When SnMoTe4 [P2/m] is calculated with DFT-PBEsol, the volume is 28 Å³ per atom.
We ran EAM (force field) on khatyrkite (Al2Cu) and found that its volume is 16 Å³ per atom. When it is measured, the volume is 14.96 Å³/atom (diffraction).
We ran DFT-PBEsol on berthierite (FeSb2S4) (-0.8% uniaxial strain along [100]) (remark: doubtful) and found that its volume is 19 Å³ per atom. When unstrained FeSb2S4 (Pnma) is measured, the volume is 21.77 Å³/atom (diffraction).
We ran SevenNet-l3i5 (machine-learned potential) on ZrCrSb2 [P-3m1] (remark: not the ground state) and found that its volume is 23 Å³ per atom.
When SnGeSb2Te5 [Cm] is calculated with DFT (LDA), the volume is 31 Å³ per atom.
We ran DFT-PBEsol on WZ aluminium arsenide and found that its volume is 23 Å³ per atom. As measured, AlAs (F-43m) has a volume of 22.67 Å³/atom (diffraction).
When HfWTi2O8 [Pmmm] is calculated with PET-OMat-S (machine-learned potential), the volume is 12 Å³ per atom.
We ran spline MEAM (force field) on hexagonal diamond elemental silicon [P63/mmc] (+1.2% biaxial strain in the (0001) plane) and found that its volume is 20 Å³ per atom. When unstrained Si (Fd-3m) is measured, the volume is 20.02 Å³/atom (298 K, diffraction).
When WMoN2 [Imm2] is calculated with DFT-PBEsol, the volume is 10 Å³ per atom.
When HfTiSi2O8 [Pmmm] (-1.5% biaxial strain in the (010) plane) is calculated with DFT-PBEsol, the volume is 9 Å³ per atom.
When Pt3Ga2Sn2 [Cm] is calculated with DFT-PBE, the volume is 20 Å³ per atom.
We ran DFT-PBE on alpha-elemental magnesium (-1% biaxial strain in the (0001) plane) and found that its volume is 22 Å³ per atom. When unstrained Mg (P63/mmc) is measured, the volume is 23.79 Å³/atom (diffraction).
When CdZnW2O8 [P2] (at 10 GPa) is calculated with PET-OMat-S (machine-learned potential), the volume is 12 Å³ per atom.
When ordered WS1.25Se0.75 [Pm] is calculated with PBE+D3(BJ), the volume is 18 Å³ per atom.
When ordered ZnGa1.75Al0.25 [Amm2] is calculated with WC, the volume is 18 Å³ per atom.
When LaRhGe3 [I4mm] is calculated with DFT-PBE, the volume is 20 Å³ per atom.
When La2NP [R-3m] (+0.5% biaxial strain in the (0001) plane) is calculated with PET-OMAD-S (machine-learned potential), the volume is 22 Å³ per atom.
We ran SevenNet-l3i5 (machine-learned potential) on LiAuS2 [C2/c] (remark: doubtful: it relaxed to a cell whose proportions differ from the given one's by over 8%) and found that its volume is 19 Å³ per atom.
We ran GFN1-xTB (tight binding) on WTiSe4 [P-6m2] (remark: doubtful: it relaxed to a cell whose proportions differ from the given one's by over 8%) and found that its volume is 19 Å³ per atom.
We ran SevenNet-l3i5 (machine-learned potential) on HfMoC [P3m1] and found that its volume is 14 Å³ per atom.
When η-AuSn4 [Ccce] is calculated with DFT (LDA), the volume is 25 Å³ per atom. As measured, AuSn4 (Aea2) has a volume of 24.84 Å³/atom (diffraction).
We ran rigid-ion Morse (force field) on Ca2ZrTiO6 [P4/mmm] and found that its volume is 13 Å³ per atom.
We ran MACE-MPA-0 (machine-learned potential) on Ga2AlN2As [P3m1] and found that its volume is 14 Å³ per atom.
We ran r2SCAN+rVV10 on aluminium nitride (AlN) [P-6m2] (started as P-6m2) and found that its volume is 12 Å³ per atom. In experiments on AlN (P63mc), the volume is 10.43 Å³/atom (diffraction).
When MoCrO5S [Pm] (-1.5% biaxial strain in the (001) plane) is calculated with r2SCAN+rVV10, the volume is 16 Å³ per atom.
We ran DFT-PBEsol on In2GaAs3 [P3m1] and found that its volume is 26 Å³ per atom.
We ran DFT-PBEsol on In5BN3P3 [Cm] and found that its volume is 18 Å³ per atom.
When rock salt caesium fluoride (at 2 GPa) is calculated with SevenNet-0 (machine-learned potential), the volume is 26 Å³ per atom. In the lab, CsF (Fm-3m) at ambient pressure shows a volume of 27.11 Å³/atom (diffraction).
We ran PET-OMAD-S (machine-learned potential) on TiRuNi2Si8 [Cmmm] (at 8 GPa) and found that its volume is 13 Å³ per atom.
We ran PET-MAD-S 1.6 (machine-learned potential) on TaNb2VO10 [Pm] (+1% uniaxial strain along [010]) and found that its volume is 14 Å³ per atom.
When ordered Ta0.5Nb0.5Ru [P4/mmm] (+0.8% biaxial strain in the (001) plane) is calculated with DFT-PBEsol, the volume is 16 Å³ per atom.
We ran DFT (r2SCAN) on LaYAl2O6 [P4/mmm] (at 1.5 GPa) and found that its volume is 10 Å³ per atom.